ScIrAs in P31m, neutral nitrogen interstitial (N_i), calculated in a cell of 27 atoms by PBEsol => greatest distance moved by any host atom 0.351 Å
NaLiZrMoO6 in R3 by MACE-MPA-0 (machine-learned potential) => cell volume per atom 12.1 Å^3/atom
GeSi2O6 in C222 by PBEsol => electron effective mass m* 0.54 m0
alpha-LiBO2, (010)-oriented surface, film 4.4 angstroms in thickness by PET-OMat-S (machine-learned potential) => surface energy γ 0.89 J/m²
matlockite PbFCl, neutral fluorine vacancy (V_F), calculated in a cell of 24 atoms by PBEsol (remark: doubtful) => M_tot per cell 1 μB, largest atomic spin magnetic moment 0.227 μB
InGaN2 in P3m1 by GFN1-xTB (tight binding) => cell volume per atom 15.0 Å^3/atom
InGaAl2N4 in P-42m by HSE03 => computed maximum gap around the Fermi energy 2.899 eV, computed energy gap between occupied and unoccupied states 2.899 eV
SnSSe in Cm, P substituting for Se (site 4 of 4), 1 in 8 by PBE+D3(BJ) => substitution energy 1.74 eV
ZnSiO3 in R32, neutral zinc vacancy (V_Zn), 40-atom supercell, elemental reference states by PBEsol => formation energy 4.51 eV
rhombohedral WS2, atomically thin sheet, 1 monolayer by LDA => conduction band minimum below the vacuum level 4.10 eV
Sc4SSe3Te2, atomically thin sheet by PBE => a 3.911 Å, b lattice parameter 6.775 Å, out-of-plane distance between the outermost atoms 6.664 Å
MgZnSi2N4 in P2_1, neutral nitrogen vacancy (V_N) (site 4 of 4), 32-atom supercell, elemental reference states by MACE-MPA-0 (machine-learned potential) => formation energy 4.66 eV
α-Ga2O3 in R-3c, neutral Ga vacancy, 40-atom cell, O-rich by MACE-MPA-0 (machine-learned potential) => formation energy 4.06 eV
Ga3AlO6 in Cm, lead at the gallium position (Pb_Ga) (site 2 of 3), 1/9 substitution by r2SCAN => largest atomic spin magnetic moment 0.192 μB
TaSTe in R3m by rVV10 => electronic density of states near the Fermi level (within about 0.2 eV) 0.929 states/eV per atom, avg. Fermi velocity vF 2.253 10⁵ m/s
Au in Im-3m, (111) surface, 12.4 Å film by PBE+D3(BJ) => workfunction 4.86 eV; vs observed: Au (Fm-3m): work function = 5.31 eV ((111) face)
Heusler FeCo2Ge in Fm-3m, (110)-oriented surface, film 8.0 angstroms in thickness by PBEsol => avg. NN distance rNN 2.400 Å, separation of the film's two opposite outermost atomic planes 6.304 Å, minimum interatomic distance 2.350 Å
VO2, film, in (100) orientation,, ~9 Å thick by optB86b-vdW => workfunction 5.94 eV
SnIrO4 in I4_1md, (110)-oriented surface, film 9.3 angstroms in thickness by PBE => conduction band minimum below the vacuum level 6.22 eV
hydrophilite (CaCl2) by PET-OMat-S (machine-learned potential) => ΔHf -2.59 eV per atom; vs observed: formation enthalpy = -795.1 kJ/mol (298 K, Kubaschewski thermochemical tables)
GaAl3N3P in P3m1, (11-20)-oriented surface, film 4.9 angstroms in thickness by PBE => ionization potential (IP) 5.11 eV
rock-salt ScP in Fm-3m, (110) surface, 11.3 Å film by LDA => workfunction 4.45 eV
CoFe, film, in (001) orientation,, ≈8-Å-thick layer, film plane {110} in the underlying cubic frame, outermost Fe exchanged for Cu by PBEsol => avg. NN distance rNN 2.358 Å, out-of-plane distance between the outermost atoms 5.999 Å, nearest-neighbor distance between a substituted site and the rest of the film 2.423 Å
B3NP2 in Imm2, (100)-oriented surface, film 9.0 angstroms in thickness by r2SCAN => conduction band minimum below the vacuum level 4.47 eV
Fe5Ni in Cmmm, (010) surface, 7.8 Å film by AM05 => computed band-gap energy 0.00 eV
Sc2O3 in R-3c, neutral scandium self-interstitial (Sc_i), calculated in a cell of 40 atoms by PBEsol => greatest distance moved by any host atom 0.433 Å
C49 TiSi2 in Cmcm, (001) surface, 7.1 Å film by PBE => workfunction 4.25 eV; vs observed: TiSi2 (Fddd): work function = 3.95 eV
wurtzite CdTe in P63mc, (11-20) surface, 6.9 Å film by PBEsol => ionization potential (IP) 5.48 eV; vs observed: CdTe (F-43m): ionisation energy = 5.78 eV
MoOs in P-6m2, (11-20)-oriented surface, film 9.6 angstroms in thickness by PBE (remark: doubtful: it includes the strain energy of another functional's geometry) => surface energy γ 2.99 J/m²
Pt2SSe3 in Pm by optB88-vdW => computed band-gap energy 0.00 eV
MgZn2O3 in P3m1, neutral oxygen vacancy (V_O) (site 5 of 6), 36-atom supercell, elemental reference states by PBE (remark: doubtful: it includes the strain energy of another functional's geometry) => formation energy 3.35 eV
Ta2Nb2BC in P-3m1, (10-10)-oriented surface, film 10.8 angstroms in thickness by PET-OMAD-S (machine-learned potential) => surface energy γ 3.12 J/m²